Computed values

Crystal, Symmetry, Case, Method, Remark, Volume [Å³ per atom], expt.
MgO, "Fm-3m, no. 225", -, LDA, -, 9.1, volume 9.44 Å³/atom (diffraction)
MnFe3, "P63/mmc, no. 194", -, OFR2, doubtful, 9.9, -
MnFe4Al3, "P4/mmm, no. 123", -2% strain applied along the [001] axis, HSE, -, 14.2, -
HgGeBi2, I-42d, -1.6% uniaxial strain along [110], GGA-PBEsol, -, 34.3, -
Cd3HgSeS3, Amm2, -, Stillinger-Weber (force field), -, 25.6, -
Ba2CoPO6, "Fm-3m, no. 225", -, r²SCAN, -, 11.7, -
ordered Mg2Zn0.5Hg0.5As2, "P3m1, no. 156", -1.5% strain applied along the [0001] axis, LDA, -, 19.9, -
M-type LuTaO4, C2/c, -, r²SCAN, -, 11.9, LuTaO4 (P2/c): volume 11.92 Å³/atom (diffraction)
RuPd2Au6, "Immm, no. 71", -, GGA-PBEsol, -, 16.1, -
Cu3Sn, I4/mmm, -, PET-MAD-S 1.6 (machine-learned potential), -, 14.1, "Cu3Sn (Cmcm): volume 14.28 Å³/atom (293 K, diffraction)"
ordered Ga0.4Al0.6As0.2Sb0.8, "Cm, no. 8", +1% strain applied along the [010] axis, GGA-PBEsol, -, 27.9, -
Mn4NiAl5, "P4/mmm, no. 123", -, PET-OMat-S (machine-learned potential), -, 13.0, -
Pt7Ni5, Pmm2, -2% biaxial strain in the (010) plane, PET-OMat-S (machine-learned potential), -, 13.5, -
ordered HgS0.25Se0.5Te0.25, "C2, no. 5", -, GGA-PBEsol, -, 29.4, -
MoMnFeGa, "F-43m, no. 216", -, vdW-DF-C09, -, 12.3, -
Mn3Co2IrSi6, C2/m, -, HSE, -, 10.7, -
NaAu5Zn, "I-4m2, no. 119", -, BLYP, -, 20.5, -
NaO2Cl, "Cmcm, no. 63", -, r²SCAN, -, 14.8, -
Ba2CaNbS6, "C2/m, no. 12", pressure: 2 GPa, r²SCAN, -, 24.9, -
Ca2MgRh2, Immm, -, GGA-PBEsol, -, 20.8, -
LaCo2Ga2, "P4/nmm, no. 129", -, r²SCAN, -, 17.0, -
NbMn2Ga, "Fm-3m, no. 225", -, BEEF-vdW, -, 13.5, -
K2O, "Pnma, no. 62", -, MACE-MPA-0 (machine-learned potential), -, 21.8, K2O (Fm-3m): volume 22.22 Å³/atom (diffraction)
C14H16N2O6, "P-1, no. 2", pressure: 4 GPa, r2SCAN+D3(BJ), -, 7.3, "C14H16N2O6 (P-1) at ambient pressure: volume 9.51 Å³/atom (298 K, diffraction)"